First-principles data

| Formula | Space group | Case | Method | Result | experiment |
|---|---|---|---|---|---|
| As2Se3 | C2/m | -2% uniaxial strain along [010] | r2SCAN+D3(BJ) | V/N 24 Å^3/atom | unstrained As2Se3 (C2/m): volume 23.13 Å³/atom (diffraction) |
| tetragonal LiAsO<sub>2</sub> | P4/nmm, #129 | - | rev-vdW-DF2 | electron effective mass m* 0.25 m₀ | - |
| tetragonal GaTa<sub>8</sub>P<sub>3</sub> | P422, #89 | - | r2SCAN meta-GGA | E<sub>f</sub> -0.6 eV/atom | - |
| tetragonal TiCaN<sub>2</sub> | I-42d, #122 | - | r2SCAN meta-GGA | V/N 14 Å^3/atom | TiCaN2 (Pmmn): volume 13.41 Å³/atom (293 K, diffraction) |
| rhombohedral Al4C3 | R-3m | +1.12% shear strain between [0001] and [11-20] | DFT (PBEsol) | hole effective mass (harmonic mean over directions) 0.726 m₀; strain energy 0.473 meV atom⁻¹; stress in shear 1.179 GPa | - |
| perfluoronaphthalene (C<sub>10</sub>F<sub>8</sub>) | - | - | rVV10 | lowest ω<sub>opt</sub>(Γ) (< 0 if imaginary) 20.25 1/cm | - |
| trigonal Al<sub>5</sub>InPAs<sub>5</sub> | P3m1, #156 | - | SevenNet-0 (machine-learned potential) | lowest ω<sub>opt</sub>(Γ) (< 0 if imaginary) 37.70 1/cm | - |
| rhombohedral GdSiO | R-3m, #166 | - | AM05+U+SOC | maximum local spin moment 6.825 μB; maximum absolute site-resolved orbital moment m<sub>orb</sub> 0.009 μB | - |
| cubic GaNbF<sub>3</sub> | Pm-3m, #221 | - | DFT-LDA | density of electronic states g(E) within roughly 0.2 eV on either side of the Fermi level 1.219 states/eV per atom | - |
| orthorhombic NiBa<sub>4</sub>SbO<sub>8</sub> | Cmmm, #65 | - | HSE06 hybrid DFT | calculated bandgap energy 1.6 eV | - |
| cubic IrMoNb<sub>2</sub> | Fm-3m, #225 | - | r2SCAN meta-GGA | E<sub>f</sub> -0.3 eV/atom | - |
| monoclinic V<sub>3</sub>Ta<sub>5</sub>N<sub>6</sub> | C2/m, #12 | - | AM05 | density of electronic states g(E) within roughly 0.4 eV on either side of the Fermi level 0.456 states/eV per atom | - |
| Hf3Ti2O10 | R-3m | - | HSE06 hybrid DFT | calculated bandgap energy 3.2 eV | - |
| triclinic C<sub>6</sub>H<sub>6</sub>N<sub>2</sub>O<sub>2</sub>Te | P-1, #2 | under biaxial strain of +2% in the (001) plane, other dimensions fixed | HSE06+D3(BJ) | calculated bandgap energy 3.0 eV | - |
| triclinic Ge<sub>4</sub>RuP<sub>4</sub> | P1, #1 | - | DFT (PBEsol) | E<sub>f</sub> -0.3 eV/atom | - |
| orthorhombic SnSe | Pnma, #62 | - | r2SCAN+rVV10 | arithmetic mean of the Voigt and Reuss shear moduli 18.99 GPa; Young's modulus E in the Hill approximation 46.88 GPa; Poisson's ratio (Voigt–Reuss–Hill average) 0.234 | shear modulus 16 GPa (α), Young's modulus 39 GPa (α), Poisson's ratio 0.22 (α) |